DFT results

| crystal | space group | system | functional | average volume per atom [Å3/atom] | lab value |
|---|---|---|---|---|---|
| Li6MgBr6Cl2 | Cm | - | DFT (r2SCAN) | 25.9 | - |
| Cs<sub>2</sub>PdTeSe | Imm2, #44 | - | r²SCAN+rVV10 | 34.8 | - |
| Ta<sub>3</sub>SnH<sub>2</sub> | Ama2, #40 | - | DFT (r2SCAN) | 13.1 | - |
| Ba<sub>3</sub>GeO | R-3c, #167 | - | DFT (r2SCAN) | 31.0 | - |
| Ba2NbN3 | Cmc21 | - | r²SCAN+rVV10 | 17.8 | - |
| LiMgGa | P-62m, #189 | - | DFT-PBEsol | 17.5 | - |
| Cs<sub>2</sub>InCl<sub>4</sub> | C2/m, #12 | - | r²SCAN+rVV10 | 36.0 | - |
| Li<sub>3</sub>CoF<sub>5</sub> | P2<sub>1</sub>/c, #14 | - | r²SCAN+U | 9.4 | - |
| LaNi<sub>2</sub>N<sub>2</sub> | I-4m2, #119 | - | DFT (r2SCAN) | 14.5 | - |
| vanadium pentoxide (V<sub>2</sub>O<sub>5</sub>) | P-4m2, #115 | NM calculation | DFT (r2SCAN) | 12.6 | V2O5 (Pmmn): volume 12.80 Å³/atom (292 K, diffraction) |
| AcAgPb | P6<sub>3</sub>mc, #186 | - | DFT (r2SCAN) | 30.1 | - |
| RaPd<sub>2</sub>P<sub>2</sub> | P4/mmm, #123 | - | DFT (r2SCAN) | 21.9 | - |